DFT results

| crystal | space group | system | theory | remark | result | experiment |
|---|---|---|---|---|---|---|
| HgTe | F-43m | -1% biaxial strain in the (110) plane | r²SCAN-L | - | theoretical band-gap energy 0.00 eV | unstrained HgTe (F-43m): band gap = 0.0 eV (300 K) |
| CrTi2HfN4 | R3m | at 2 GPa | r²SCAN | - | D(E) averaged from about 0.2 eV below to about 0.2 eV above E_F 0.302 states/eV per atom; degree of spin polarisation around E_F -15.70 %; largest on-site spin moment 2.586 μB | - |
| CaNi2AlSi | I-4m2 | - | HSE | doubtful: it includes the strain energy of another functional's geometry | ΔE_f -0.45 eV per atom | - |
| AlTaZr | P6_3/mmc | - | GGA-PBEsol | - | D(E) averaged from about 0.2 eV below to about 0.2 eV above E_F 0.415 states/eV per atom; Hill shear modulus 74.12 GPa; VRH Young's modulus 190.2 GPa; c11 252.3 GPa; c12 120.5 GPa; c13 57.71 GPa | - |
| MgNi2TaO6 | R3 | - | CHGNet 0.3.0 (machine-learned potential) | - | cell volume per atom 10.7 Å³ per atom | - |
| CuBa2Br6 | I4/mmm | - | PBEsol+DMFT | - | largest long-lived d-shell local moment in the paramagnetic state 0.039 μB; maximum instantaneous local moment of a d shell 0.362 μB; quasiparticle mass renormalization 1.009 | - |
| HgAg3Se2 | R32 | - | SevenNet-l3i5 (machine-learned potential) | doubtful: it relaxed to a cell whose proportions differ from the given one's by over 8% | ΔE_f -0.02 eV per atom | - |
| Nb2Rb3S11 | C2/c | in the K3Nb2S11 lattice | DSH | - | theoretical band-gap energy 3.03 eV | - |
| K2TeCl4Br2 | I4/mmm | - | HSE | - | theoretical E_g (direct) 3.291 eV | - |
| TaN | P6_3mc | - | PET-OMat-S (machine-learned potential) | - | cell volume per atom 13.2 Å³ per atom | TaN (P6/mmm): volume = 11.28 Å³/atom (diffraction) |
| Sn4TaS6Se4 | P3m1 | - | rev-vdW-DF2 | - | D(E) averaged from about 0.4 eV below to about 0.4 eV above E_F 0.204 states/eV per atom | - |
| Zn3Hg3S4Se2 | P3m1 | uniaxial strain ε = -1.5% along [11-20] | PET-OMat-S+D3(BJ) (machine-learned potential) | - | elastic strain energy 0.886 meV atom⁻¹; tension-positive uniaxial stress -0.796 GPa | - |